hybrid DFT (HSE06) gives Tl3SeO3F3 [R3m, no. 160] a formation energy from the elements of -1.17 eV/atom.
DFT (PBEsol) gives Mn2Pt3Zn [P-3m1, no. 164] (remark: not the ground state) a formation energy from the elements of -0.33 eV/atom.
DFT (PBEsol) gives Al2SSeTe [P1, no. 1] (P1 ordering, 62% unlike pairs) (remark: doubtful: it relaxed to a cell whose proportions differ from the given one's by over 8%) a formation energy from the elements of -0.71 eV/atom.
DFT (PBEsol) gives Sc2InSe [R-3m] an electronic density of states near the Fermi level (within about 0.2 eV) of 0.548 states/eV per atom, a mean Fermi velocity ⟨v_F⟩ of 3.863 10⁵ m/s, a Voigt–Reuss–Hill shear modulus of 38.37 GPa, an E_VRH of 98.50 GPa, an elastic constant C11 of 124.4 GPa and an elastic constant C12 of 36.11 GPa.
LDA+SOC predicts that Sr2Pd4As3 [I-4m2, no. 119] has an electronic density of states near the Fermi level (within about 0.2 eV) of 0.477 states/eV per atom.
Measurements on Nb2O5 (orthorhombic T-phase, Pbam) find a band gap of 3.42 eV (powder, UV-vis spectroscopy). M06 predicts that Nb2O5 [P-1, no. 2] has a calculated direct band gap of 5.502 eV.
DFT (PBEsol) gives Cd5S4Se [I4/m] a B_0 of 81 GPa.
DFT (r2SCAN) predicts that Ti5Cu3 [P4/mmm, no. 123] (remark: without LO-TO splitting) has an ω_max(Γ) of 296 cm^-1.
DFT (r2SCAN) gives Ba2PBr [R-3m, no. 166] a Voigt–Reuss–Hill shear modulus of 16.70 GPa, an E_VRH of 42.09 GPa, an elastic constant C11 of 55.90 GPa, an elastic constant C12 of 17.44 GPa and an elastic constant C13 of 19.51 GPa.
DD-r2SCANH gives AgSbS16F6 [C2/c, no. 15] (pressure: 1.5 GPa) a calculated direct band gap of 4.219 eV.
DFT (r2SCAN) gives Hf2Mn [I4/mmm, no. 139] a Debye temperature from elastic constants of 257.3 K.
r2SCAN+rVV10 predicts that VNi [Pmma, no. 51] has an electronic density of states near the Fermi level (within about 0.4 eV) of 0.904 states/eV per atom and a total energy with respect to the CsCl structure type of -136.7 meV per atom.
DFT (r2SCAN) gives Ti2Pt6B [Fm-3m] a volume of 14.7 Å3/atom.
PET-OMat-S+D3(BJ) (machine-learned potential) predicts that Ga2SeS [R3m, no. 160] ((0001) plane strained biaxially by +2%) has a min. optical phonon freq. at Γ (imag. as negative) of 56.96 cm^-1.
optPBE-vdW predicts that La5Nb2O12 [C2/m] (+1.5% uniaxial strain along [100]) has an electronic density of states near the Fermi level (within about 0.4 eV) of 0.110 states/eV per atom.
DFT (PBEsol) predicts that VTi2Si2C5 [P3m1] has an elastic constant C33 of 298.1 GPa, an elastic constant C44 of 34.22 GPa, a largest local spin magnetic moment μ_spin of 0.041 Bohr magnetons, a Poisson's ratio from the Hill-averaged bulk and shear moduli of 0.352, a polycrystalline longitudinal sound velocity of 8.537 km/s and a polycrystalline shear wave velocity of 4.076 km/s.
OFR2 gives Mo2C [Pnma, no. 62] an optical reflectance for 589 nm light of 55.50 %, a 589 nm refractive index of 3.781, an extinction coefficient at 589 nm of 3.336, a 193 nm refractive index of 1.887 and an extinction coefficient at 193 nm of 2.536.
r2SCAN+D3(BJ)-ATM gives LuSF [R-3m, no. 166] (applied [0001]–[11-20] shear of +1.12%) a calculated direct band gap of 3.570 eV.
RPA@PBEsol predicts that Mn2CoMg [F-43m, no. 216] (remark: doubtful: it includes the strain energy of another functional's geometry) has a formation energy from the elements of 0.14 eV/atom.
DFT (PBEsol) predicts that Sr2Pt4AgSb3 [P-4m2] (-3% uniaxial strain along [001]) has a calculated energy gap of 0.00 eV.
PET-MAD-S 1.6 (machine-learned potential) gives MgHfRh4Zn2 [P4/mmm] an elastic constant C44 of 89.20 GPa, a Poisson's ratio from the Hill-averaged bulk and shear moduli of 0.281, a polycrystalline longitudinal sound velocity of 5.168 km/s, a polycrystalline shear wave velocity of 2.854 km/s and a Debye temperature from elastic constants of 388.4 K.
DFT (r2SCAN) predicts that Pd3Si4 [C2/m, no. 12] ((100) plane strained biaxially by +2%) has a lattice constant a of 11.71 Å, a unit-cell edge length b of 3.744 Å, a unit-cell edge length c of 5.155 Å, a density ρ of 6.376 g cm⁻³, a ⟨d_NN⟩ of 2.444 Å and a smallest first-neighbour distance of palladium of 2.451 Å.
PET-MAD-S 1.6 (machine-learned potential) gives SnGe [Pmma] a Debye temperature from elastic constants of 231.5 K.
SevenNet-l3i5 (machine-learned potential) predicts that LaO2 [I41/amd, no. 141] has a ΔE relative to C2/m of 419.1 meV per atom.